DFT results

At the vdW-DF-C09 level, hexagonal nickel monotelluride [P63/mmc] (on the lattice of CrTe) (remark: without LO-TO splitting) shows a highest-frequency Γ mode without LO–TO splitting of 128 cm⁻¹.

According to PBEsol, stannite copper cadmium tin selenide (-1.6% biaxial strain in the (001) plane) (remark: without LO-TO splitting) has a highest-frequency Γ mode without LO–TO splitting of 228 cm⁻¹.

According to SevenNet-0 (machine-learned potential), Ru2PtCuAl2 [P4mm] (remark: not the ground state; without LO-TO splitting) has a highest-frequency Γ mode without LO–TO splitting of 358 cm⁻¹.

According to MACE-MPA-0 (machine-learned potential), trigonal Cu2InGaO4 [P-3m1] (remark: without LO-TO splitting) has a highest-frequency Γ mode without LO–TO splitting of 658 cm⁻¹.

According to PBEsol, InAl5As6 [Pmm2] (remark: without LO-TO splitting) has a highest-frequency Γ mode without LO–TO splitting of 374 cm⁻¹.

According to MACE-MPA-0+D3(BJ) (machine-learned potential), trigonal Sn2TiS3Se3 [P3m1] (remark: without LO-TO splitting) has a highest-frequency Γ mode without LO–TO splitting of 337 cm⁻¹.

According to MACE-MPA-0 (machine-learned potential), hexagonal AgAl [P-6m2] (remark: without LO-TO splitting) has a highest-frequency Γ mode without LO–TO splitting of 228 cm⁻¹.

According to PBE, rhombohedral lithium gallium ditelluride [R3m] (on the lattice of LiInTe2) (remark: without LO-TO splitting) has a highest-frequency Γ mode without LO–TO splitting of 307 cm⁻¹. As measured, unstrained LiGaTe2 (I-42d) has a highest zone-centre phonon of 340 cm⁻¹ (Raman and infrared spectra).